DFT results

r2SCAN predicts that TiCaF5 (C2/c) has a heat of formation of -3.9 eV/atom.
r²SCAN+D4 gives Sb2HCl5 (Pm) a mass density of 3.03 g/cm^3.
r²SCAN+U gives Ti2Ni7O11 (C2/m) a heat of formation of -1.8 eV/atom.
Experimentally, KOH(H2O)2 (phase not stated) has a formation enthalpy of -251.2 kcal/mol (298.15 K). RPBE predicts that KOH·2H2O (P4mm) (compare: mixture) has a volume calculated with the RPBE functional of 11.60 Å^3/atom and a RPBE formation energy of -1.059 eV/atom.
the learned potential PET-MAD gives Ir3Sc2Si5 (C2/c) an energy above the crystal of the most stable alternative structure found, with both relaxed and evaluated by a machine-learned potential of 83 meV/atom.
HSE06 predicts that Cu3KO2 (P-3m1) has a theoretical band-gap energy of 2.7 eV.
r²SCANh gives K2LiYP2 (P-4m2) a theoretical band-gap energy of 2.6 eV.
In the lab, Mn2Na3SbO6 (C2/m) shows a volume of 11.72 Å³/atom (298 K, diffraction). PBE predicts that Mn2Na3SbO6 (C2/m) has a volume of 12 Å^3/atom.
r²SCAN+U predicts that YCrO4 (I41/amd) has a mass density of 4.31 g/cm^3 and a decomposition energy (negative if stable) of -25 meV/atom.
HSE06 predicts that TlTeBrCl6 (P3m1) has a theoretical band-gap energy of 3.1 eV.
HSE06 gives KCuZnF6 (F-43m) a mass density of 3.87 g/cm^3.
r2SCAN gives MnCrAs2 (P-3m1) a mass density of 6.13 g/cm^3, an E_coh of 3.54 eV/atom and a Fermi-level density of states of 0.36 per eV per atom.
r2SCAN gives V3BaS6 (P-1) a largest local moment of 1.51 μ_B, a net magnetization of 0.25 T and a ferromagnetic stabilization energy relative to the lowest competing magnetic order of 3 meV per magnetic atom.
r²SCAN+rVV10 predicts that Th3Pr5S6 (R-3m) (nonmagnetic calculation) (remark: 4f levels left out) has a theoretical band-gap energy of 0.0 eV.
r2SCAN predicts that NaRe3O2N4 (C2/c) (no spin) has a volume of 13 Å^3/atom.
r2SCAN gives CrTiP (P-62m) a largest local moment of 0.46 μ_B, a net magnetization of 0.09 T, a magnitude of the spin polarization at the Fermi level of 59 % and a ferromagnetic stabilization energy relative to the lowest competing magnetic order of 5 meV per magnetic atom.